Calculated properties

With hybrid DFT (HSE06), we obtain for TbPO4 [I41/amd] (remark: 4f levels left out) a computed direct gap Eg^dir of 7.97 eV.
Calculations on CaCuP2O7 [P21/c] with HSE06+D3 yield a computed direct gap Eg^dir of 4.29 eV.
Calculations on rock-salt cesium fluoride [No. 225] with r2SCAN0 yield a computed direct gap Eg^dir of 8.55 eV.
With an optimally tuned hybrid with spin-orbit coupling, we obtain for Ba2V2Te2O11 [P21/m] (on the r2SCAN structure) a computed direct gap Eg^dir of 5.47 eV.
Experimentally, NaAsS2 (P21/c) has a band gap of 2.23 eV. Calculations on NaAsS2 [P21/c] (on the r2SCAN structure) with LC-ωPBE yield a computed direct gap Eg^dir of 6.53 eV.
With r2SCANh, we obtain for spinel zinc gallate a computed direct gap Eg^dir of 4.41 eV.
Experiment gives SrIn2O4 (Pnma) a band gap of 3.6 eV (tunnel structure). Calculations on strontium indate [No. 62] (geometry optimized with r2SCAN) with HISS yield a computed direct gap Eg^dir of 4.46 eV.
With LAK, we obtain for Bi1 Cd1 Cl1 O2 [No. 11] a computed direct gap Eg^dir of 3.52 eV.
With HSEsol, we obtain for B1 In2 O12 P3 [No. 176] a computed direct gap Eg^dir of 6.19 eV.
When SrPbO3 (Pnma) is measured, the band gap is 1.76 eV (optical). With an optimally tuned hybrid with spin-orbit coupling, we obtain for orthorhombic strontium plumbate [No. 62] (geometry optimized with r2SCAN) a computed direct gap Eg^dir of 1.64 eV.
Calculations on pyrite iron disulfide [No. 205] (geometry optimized with r2SCAN) with hybrid DFT (HSE06) yield a computed direct gap Eg^dir of 2.23 eV.
Experimentally, Pb5Ge3O11 (P3) has a band gap of 3.2 eV (single crystal, approximate). Calculations on lead germanate [No. 143] with r2SCANh yield a computed direct gap Eg^dir of 3.57 eV.